DFT results

| Crystal | Symmetry | System | Theory | Remark | Volume [Å^3/atom] | experiment |
|---|---|---|---|---|---|---|
| VFeF6 | R-3 | (0001) plane strained biaxially by -1% | MACE-MPA-0 (machine-learned potential) | - | 14.7 | - |
| Li2AgBiS4 | I-42m | - | DFT-PBEsol | - | 22.4 | - |
| Pb6SSe5 | C2/m | - | HISS | - | 28.6 | - |
| Ga2S3 | Cmc21 | - | rVV10 | - | 20.8 | Ga2S3 (Cc): volume = 21.34 Å³/atom (294 K, diffraction) |
| NiAs-type BaO | P63/mmc | +2% biaxial strain in the (10-10) plane | DFT-r2SCAN | - | 21.0 | - |
| In2BNP2 | Cm | - | optPBE-vdW | - | 17.7 | - |
| Li2PtH4 | I4/mmm | - | PET-MAD-S 1.6 (machine-learned potential) | - | 9.4 | - |
| Ga6P2AsSb3 | P3m1 | +3.6% uniaxial strain along [0001] | DFT-PBEsol | - | 25.2 | - |
| FeSi | Pm-3m | (001) plane strained biaxially by +1% | DFT (LDA) | - | 10.1 | - |
| Ba2H2Br3Cl | Pm | - | PET-OMat-S (machine-learned potential) | - | 29.0 | - |
| TiMoGe2 | Imm2 | - | DFT-r2SCAN | - | 15.3 | - |
| MgBeSe2 | I-42d | - | r2SCAN+D3(BJ)-ATM | - | 21.1 | - |
| Cd4HgZnSe6 | P3m1 | - | MACE-MPA-0 (machine-learned potential) | - | 29.3 | - |
| LuRhAu2 | P4/mmm | - | DFT (LDA) | - | 16.8 | - |
| TiMoS2Te2 | P3m1 | - | rVV10 | - | 23.1 | - |
| Ti3Nb2Au | P4/mmm | - | PET-MAD-S 1.6 (machine-learned potential) | - | 17.1 | - |
| Fe2Ga | I4/mcm | - | DFT-r2SCAN | - | 13.0 | - |
| TiIrRhIn | I-4m2 | - | DFT (LDA) | - | 15.0 | - |
| VClBr3 | Pmn21 | - | SCAN+rVV10 | - | 31.7 | - |
| K2RbTlI4 | P2/m | - | DFT-PBEsol | - | 43.8 | - |
| ZnHg2S3 | Cc | - | DFT-r2SCAN | - | 23.6 | - |
| Pb3ZnSSe3 | Amm2 | - | PET-OMAD-S (machine-learned potential) | - | 26.9 | - |
| HgGaBr4 | P-1 | 1.5 GPa | rVV10 | - | 29.0 | - |
| HfTaF6 | Fm-3m | - | vdW-DF3-opt2 | doubtful: a missing or small moment may come from starting with too little spin, or none | 17.6 | - |